According to WC, AlBaInPo4 (P422, #89) has a computed band gap of 0.58 eV. According to HSE06, pyrochlore La2O7Zr2 has a computed band gap of 5.66 eV. According to HSE06, MnOY3 (P4/mbm, #127) has a computed band gap of 0.00 eV. According to HISS, ordered Ti0.75Hf0.25S0.25Se1.75 (Cm, #8) (lattice parameters set to Sn3HfSSe7 values) (remark: doubtful: the cells may differ in a second way, such as a distortion that only some of them made, so their differences needn't come from the stated change) has a computed band gap of 1.23 eV. According to M06-SX, Cd5Sc4Ta (P4/mmm, #123) has a computed band gap of 0.00 eV. According to TASK, C6H8O4 (P1) (at 4 GPa) (remark: doubtful: the cell's symmetry or starting geometry may have kept it from a lower structure) has a computed band gap of 3.80 eV. According to r²SCANh, Ag3P11 (Cm, #8) (+2% equibiaxial strain in (100)) has a computed band gap of 1.58 eV. According to revTPSS, Nb2Mo2CN3 (P3m1) (at 6 GPa) has a computed band gap of 0.00 eV. At the N12-SX level, S4Se2TiZr2 (P3m1, #156) (uniaxially strained by +2% along [11-20]) shows a computed band gap of 0.73 eV. According to HISS, C3H3N7S3 (P-1, #2) (at 4.5 gigapascals) has a computed band gap of 1.43 eV. According to HSE06, BaIn2O4 (P21/m) (-0.8% biaxial strain in the (100) plane) has a computed band gap of 3.73 eV. In the lab, unstrained BaIn2O4 (monoclinic, P21/c) shows a band gap of 2.8 eV (powder, diffuse reflectance). At the WC level, Ca2Ga2O5 (Ima2, #46) shows a computed band gap of 2.30 eV. According to LDA, LaBi (P4/mmm) (at 4.5 GPa) has a computed band gap of 0.00 eV. Experimentally, LaBi (NaCl type, Fm-3m) at ambient pressure has a band gap of 0 eV (a metal, no gap). At the PBEsol level, IrV9 (C2/m, #12) shows a computed band gap of 0.00 eV. According to HSE06, HgLi2S2Se2Si (Fmm2, #42) has a computed band gap of 2.28 eV. At the HSE06 level, CaAgTe2 (P4/mmm) shows a computed band gap of 0.00 eV.